Computed values

As2 B1 K3 (C2/c) / vdW-DF / mean atomic volume 32.6 Å3/atom
Al1 As2 B2 P1 (Imm2) / PET-MAD-S 1.6 (machine-learned potential) / elastic Debye temperature θD 580.5 K
AgAlS2 (silver aluminum sulfide) (P3m1), under biaxial strain of -3% in the (0001) plane / HSE06 hybrid DFT / computed minimum direct band gap 2.633 eV [measured: unstrained AgAlS2 (chalcopyrite, I-42d): band gap 3.13 eV]
intermetallic MgCeSn (I4/mmm) / SevenNet-l3i5 (machine-learned potential) (remark: without LO-TO splitting) / highest phonon wavenumber at q = 0 (without LO–TO splitting) 193 cm-1
intermetallic TiCu3 (Pmmn), uniaxial ε_[100] = -1.5%, ε⊥ = 0 / EAM (force field) / lowest zone-centre optic mode frequency (negative when imaginary) 78.56 cm-1
intermetallic VIr2Zn (P4/mmm), under biaxial strain of +1% in the (001) plane / PET-OMat-S (machine-learned potential) / lowest zone-centre optic mode frequency (negative when imaginary) 79.80 cm-1
cerium tin oxide CeSnO4 (P4/mmm) / rev-vdW-DF2 (remark: without LO-TO splitting) / highest phonon wavenumber at q = 0 (without LO–TO splitting) 564 cm-1
NaLiH2S2 (C2) / r2SCAN meta-GGA / mean atomic volume 18.3 Å3/atom
Ba2 F1 In1 O3 (P4/nmm), under biaxial strain of -2% in the (001) plane / HSE06 hybrid DFT / computed band gap 3.67 eV [measured: unstrained Ba2 F1 In1 O3 (P4/nmm): band gap 4.28 eV (powder, diffuse reflectance)]
Al1 La3 Li3 Mg2 Y3 (Imm2) / r2SCAN meta-GGA / N(E) within ~0.4 eV of EF 1.066 states/eV per atom
Ca1 Mo1 O8 Sr1 W1 (I-4) / PET-OMat-S (machine-learned potential) / lowest zone-centre optic mode frequency (negative when imaginary) 77.75 cm-1
intermetallic TaIr2Ni (P4/mmm) / r2SCAN meta-GGA / crystallographic density Dx 18.47 g/cm³ / mean NN distance 2.686 angstrom / unit-cell parameter a 3.892 angstrom / unit-cell parameter c 3.704 angstrom / average of the 12 shortest interatomic distances from the Ir site 2.708 angstrom
yttrium lutetium chromium oxide Y2LuCrO (P4/mmm), at 15 GPa / r2SCAN meta-GGA / N(E) within ~0.2 eV of EF 0.743 states/eV per atom / degree of spin polarisation around EF 0.34 % / largest local spin magnetic moment μ_spin 3.987 Bohr magnetons
yttrium titanium silicide YTiSi (P4/nmm) / MACE-MPA-0 (machine-learned potential) / highest zone-center phonon frequency of the computed cell 286.6 cm-1
CdHg3Te4 (I-42m), at 3 GPa / DFT (PBEsol) (remark: without LO-TO splitting) / highest phonon wavenumber at q = 0 (without LO–TO splitting) 168 cm-1
Al3 In1 P2 Sb2 (Cm) / DFT (PBEsol) / effective mass of electrons 0.37 mₑ
magnesium cadmium zinc sulfide Mg2CdZn2S5 (I-4m2) / optB86b-vdW / E_f -1.12 eV per atom
LuBiO4 (C2/c), on the lattice of ScBiO4 / M06-SX / computed minimum direct band gap 2.966 eV
Al3 B1 N3 P1 (P3m1) / HISS / computed minimum direct band gap 3.145 eV
intermetallic In4RhCu (I422) / MACE-MPA-0 (machine-learned potential) (remark: without LO-TO splitting) / highest phonon wavenumber at q = 0 (without LO–TO splitting) 185 cm-1
CdTe (cadmium telluride), +1% [111] uniaxial strain / PET-MAD-S 1.6 (machine-learned potential) / mean atomic volume 35.3 Å3/atom [measured: unstrained CdTe (F-43m): volume 34.01 Å³/atom (diffraction)]
CsCl-type PdIn, under biaxial strain of -1% in the (111) plane / PET-MAD-S 1.6 (machine-learned potential) / lowest zone-centre optic mode frequency (negative when imaginary) 127.5 cm-1
cadmium scandium germanide Cd2ScGe (P4/mmm) / DFT (PBEsol) (remark: doubtful) / e-ph resistivity at room temperature (I ∥ ab) 10.64 micro-ohm cm / phonon-limited resistivity along the c axis at room temperature 14.48 micro-ohm cm / λep 0.308 / conduction-electron mean free path at room temperature 11.90 nm
Al1 As1 Ga1 In5 Sb6 (Cm) / HLE17 / computed band gap 0.00 eV
Al3 Ga3 S3 Se2 Te1 (P31m), under biaxial strain of +2% in the (0001) plane / r2SCAN+D3(BJ) / strain energy per atom 7.253 meV per atom / ⟨σ∥⟩ (tension positive) 2.330 GPa
intermetallic Fe6In5Pb (Immm) / SOGGA11 / total magnetic moment per atom 0.96 μB per atom
magnesium cadmium zinc oxide MgCdZn2O4 (I-4m2) / M06-2X / computed band gap 5.62 eV
cesium rubidium tin oxide CsRbSn2O3 (C2), lattice fixed to that of CsKSn2O3 / r2SCAN meta-GGA / lowest zone-centre optic mode frequency (negative when imaginary) 66.30 cm-1 / ⟨ε∞⟩ 4.285 / polarization-averaged long-wavelength refractive index 2.070
TaCu2Al3 (P4/mmm), on the lattice of TaCu2Zn3 / DFT-LDA / N(E) within ~0.2 eV of EF 0.353 states/eV per atom
ZnSbInS4 (Imma) / TASK / computed band gap 1.10 eV
F5 Se2 Si1 (C2/m) / DFT-LDA / computed band gap 0.00 eV
Sc2InGaO6 (P-3m1), -2% uniaxial strain along [0001] / r2SCAN meta-GGA / lowest zone-centre optic mode frequency (negative when imaginary) 76.33 cm-1